Simulation summary

Cu2Ge2Te3 in P3_2 | r²SCAN+rVV10 | calculated band gap E_g 0.00 eV
La4Co4Tl in Cmc2_1 | DFT (r2SCAN) | cell volume per atom 24.0 Å³ per atom
CuCo2Se3 in C2/m | r²SCAN+rVV10 | cell volume per atom 16.0 Å³ per atom
HfVOsAl in F-43m | DFT (r2SCAN) | theoretical density 11.75 g/cc | E_hull (compound itself excluded from the hull) 114 meV/atom | cohesive energy 6.16 eV/atom | DOS at the Fermi level 0.85 per eV per atom
NbO2I in Pnma, (100)-oriented surface | r²SCAN+D4 | ionization potential 5.93 eV
vanadium antimonate in I4_1md | r²SCANh | ΔE_f -2.16 eV/atom
bismuth(III) phosphate in Pnma | DFT (r2SCAN) | cell volume per atom 13.0 Å³ per atom [expt.: BiPO4 (P21/m): volume = 13.44 Å³/atom (diffraction)]
MgVCoPd5 in P4/mmm | DFT (PBEsol) | maximum magnetic moment on an individual atom 1.56 Bohr magnetons | saturation magnetization 0.14 T | absolute DOS spin polarization at E_F 66 % | energy of the lowest non-ferromagnetic order relative to the ferromagnetic state 14 meV per magnetic atom
Cu2WS7 in Cm | r²SCAN+D4 | net magnetic moment μ 0.00 μ_B/atom
YPtIn in Pnma, (101)-oriented surface | DFT (r2SCAN) | surface energy γ 1.22 J/m2
Sc2WO6 in P-31m | DFT (r2SCAN) | net magnetic moment μ 0.00 μ_B/atom
antimony arsenide in Pbam | r²SCAN+rVV10 | modulus of elasticity in shear 16 GPa | E-modulus 40 GPa
SrV2O5 in Cccm | r²SCAN+U | stabilization energy of the best altermagnetic state over the best non-altermagnetic state -2.2 meV per magnetic atom
ZrVGe2 in Immm | DFT (r2SCAN) | cell volume per atom 16.7 Å³ per atom
Fe15ScO24 in R-3 | r²SCAN+U, by a search for non-collinear orders | net magnetisation with non-collinear spins allowed 0.00 μB per formula unit
YWO4 in P2_1/m | r²SCAN+U | ΔE_f -2.89 eV/atom
Hg3Cd4Te6I2 in Cm, (100)-oriented surface | DFT (r2SCAN) | surface energy γ 0.16 J/m2
Nb6WBi in F4132, (100) surface | DFT (r2SCAN) | surface energy γ 2.22 J/m2
Nb2V4O9 in P3c1 | DFT (r2SCAN) | resultant moment per magnetic site with spin orientations relaxed 0.00 Bohr magnetons
Ca2GeSiO6 in P2_1/c | DFT (r2SCAN) | net magnetic moment μ 0.00 μ_B/atom
TiMoO4F2 in Pc | r²SCAN+rVV10 | B_0 38 GPa
Co2GaF7 in P6_3/mmc | r²SCAN+U | ΔE_f -2.35 eV/atom
Y2MoN4 in P212121 | DFT (r2SCAN) | cell volume per atom 13.5 Å³ per atom
Hf4Ta2ReC3N2 in P63/mmc, (10-12) surface | DFT (r2SCAN) | surface energy γ 2.80 J/m2